Task: estimate the r²SCAN+rVV10 result for V2Mo2S5Te3 (P3m1).
Answer: unit-cell parameter a 3.317 angstrom and cell length c 25.86 angstrom

Task: estimate the PBEsol result for a Zr_Ta center in NbTaLi2O6 (R3) (1 in 4).
Answer: unit-cell parameter a 5.152 angstrom, cell length c 13.88 angstrom, average nearest-neighbor distance at the 6-coordinate dopant site 2.081 angstrom and change in cell volume per atom 1.213 %

Q: What does r²SCAN give for Zn substituting for Hg in CdHg3Se3Te (R3m) (1 in 12)?
A: The unit-cell parameter a is 8.812 angstrom, the cell length c is 10.82 angstrom, the average nearest-neighbor distance at the 4-coordinate dopant site is 2.527 angstrom and the change in cell volume per atom is -1.566 %.

Q: What does r²SCAN give for Sn substituting for Rh in Rh (Fm-3m) (1 in 27)?
A: The unit-cell parameter a is 3.824 angstrom, the average nearest-neighbor distance at the 12-coordinate dopant site is 2.728 angstrom and the change in cell volume per atom is 1.489 %.

Task: estimate the HSE06 result for RhPSe (P2_13).
Answer: unit-cell parameter a 5.781 angstrom, D_calc 7.317 g/cm3, mean nearest-neighbour (NN) spacing 2.310 angstrom and average distance from Se to its 4 nearest neighbors 2.435 angstrom
As measured, RhPSe (P213) has a = 5.795 Å (pyrite type, 298 K, ordered) and a density of 7.26 g/cm³ (pyrite type, 298 K, ordered, X-ray density).

Task: estimate the r²SCAN result for a Ge_Al center in AlB2As3 (I-4m2) (1 in 9).
Answer: unit-cell parameter a 3.556 angstrom, cell length c 15.70 angstrom, average nearest-neighbor distance at the 4-coordinate dopant site 2.423 angstrom and change in cell volume per atom -0.008 %

Task: estimate the r²SCAN result for ZrScS (P4/nmm).
Answer: unit-cell parameter a 3.634 angstrom

Task: estimate the r²SCAN result for a Cu_Ir center in IrMgGe (P4/nmm) (1 in 8).
Answer: unit-cell parameter a 4.095 angstrom, cell length c 6.122 angstrom, average nearest-neighbor distance at the 12-coordinate dopant site 2.729 angstrom and change in cell volume per atom -0.175 %

Q: What does r²SCAN give for B2 ZnSc?
A: The unit-cell parameter a is 3.331 angstrom, the D_calc is 4.957 g/cm3, the mean nearest-neighbour (NN) spacing is 2.885 angstrom and the minimum nearest-neighbour distance is 2.885 angstrom.
Experiment gives ZnSc (Pm-3m) a = 3.35 Å (diffraction).

Task: estimate the PBEsol result for a (0001)-oriented film of Al4Ir2Mn (about 13 Å thick (on the ordered crystal's own axes)).
Answer: unit-cell parameter a 4.212 angstrom, mean nearest-neighbour (NN) spacing 2.500 angstrom and vertical distance between the top and bottom atoms 11.68 angstrom

Task: estimate the PBEsol result for an In_Mn center in AlFe2Mn (I4/mmm) (1 in 8).
Answer: unit-cell parameter a 3.991 angstrom, cell length c 5.642 angstrom, average nearest-neighbor distance at the 8-coordinate dopant site 2.526 angstrom and change in cell volume per atom 2.559 %

Q: What does r²SCAN give for Al5NAs3Sb (Cm)?
A: The unit-cell parameter a is 20.42 angstrom, the b-axis lattice constant is 3.889 angstrom, the cell length c is 5.430 angstrom, the D_calc is 3.956 g/cm3, the mean nearest-neighbour (NN) spacing is 2.262 angstrom and the angle β between the conventional lattice vectors a and c is 105.3 degrees.

Task: estimate the r²SCAN result for a Ta_Hf center in AlIr2HfSr (I-4m2) (1 in 5).
Answer: unit-cell parameter a 4.261 angstrom, cell length c 11.36 angstrom, average nearest-neighbor distance at the 4-coordinate dopant site 2.553 angstrom and change in cell volume per atom -0.675 %

Task: estimate the r²SCAN result for TlPt5As (P4/mmm).
Answer: unit-cell parameter a 4.040 angstrom and cell length c 7.202 angstrom

Q: What does r²SCAN give for AlCr4Te8 (F-43m)?
A: The unit-cell parameter a is 11.32 angstrom, the D_calc is 5.748 g/cm3, the mean nearest-neighbour (NN) spacing is 2.673 angstrom and the minimum nearest-neighbour distance is 2.636 angstrom.

Q: What does r²SCAN give for SnRhMg2 (P6_3/mmc)?
A: The unit-cell parameter a is 4.526 angstrom and the cell length c is 8.659 angstrom.

Task: estimate the r²SCAN result for W substituting for V in HfVGa (Imma) (1 in 12).
Answer: unit-cell parameter a 5.027 angstrom, b-axis lattice constant 5.256 angstrom, cell length c 7.482 angstrom, average nearest-neighbor distance at the 6-coordinate dopant site 2.618 angstrom and change in cell volume per atom 0.447 %

Q: What does r²SCAN give for a Sb_P center in Zn2PBr (I-42d) (1 in 10)?
A: The unit-cell parameter a is 5.739 angstrom, the cell length c is 11.62 angstrom, the average nearest-neighbor distance at the 4-coordinate dopant site is 2.516 angstrom and the change in cell volume per atom is 2.099 %.

Task: estimate the PBEsol result for Bi substituting for Ti in a sheet of TiS2 (1 in 12).
Answer: unit-cell parameter a 3.408 angstrom, vertical distance between the top and bottom atoms 2.951 angstrom, average nearest-neighbor distance at the 6-coordinate dopant site 2.689 angstrom and change in the in-plane area per atom 3.439 %

Q: What does r²SCAN give for a Hg_Ag center in ordered Ag2S0.5Se0.5 (P4mm) (1 in 16)?
A: The unit-cell parameter a is 5.842 angstrom, the cell length c is 4.185 angstrom, the average nearest-neighbor distance at the 6-coordinate dopant site is 2.938 angstrom and the change in cell volume per atom is 1.023 %.

Q: What does r²SCAN give for an As_Se center (site 3 of 4) in RbSb2Se4 (P-1) (1 in 24)?
A: The unit-cell parameter a is 6.746 angstrom, the b-axis lattice constant is 7.032 angstrom, the cell length c is 9.682 angstrom, the average nearest-neighbor distance at the 2-coordinate dopant site is 2.596 angstrom and the change in cell volume per atom is -0.755 %.

Task: estimate the r²SCAN result for Al2In3Sc3N8 (P3m1).
Answer: unit-cell parameter a 6.866 angstrom and cell length c 5.366 angstrom

Q: What does HSE06 give for Li2SiS3 (Cc)?
A: The unit-cell parameter a is 6.491 angstrom, the b-axis lattice constant is 11.88 angstrom, the cell length c is 6.219 angstrom, the D_calc is 1.970 g/cm3, the mean nearest-neighbour (NN) spacing is 2.196 angstrom and the angle β between the conventional lattice vectors a and c is 103.6 degrees.
In the lab, Li2SiS3 (equilibrium orthorhombic, Cmc21) shows a density of 1.97 g/cm³ (calculated from lattice parameters).

Task: estimate the r²SCAN+D3(BJ) result for As substituting for Se (next to 2 Pt and 1 Zr) in HfZr2PtSe8 (P2/m) (1 in 16).
Answer: unit-cell parameter a 6.147 angstrom, b-axis lattice constant 3.769 angstrom, cell length c 12.39 angstrom, average nearest-neighbor distance at the 3-coordinate dopant site 2.593 angstrom and change in cell volume per atom -0.908 %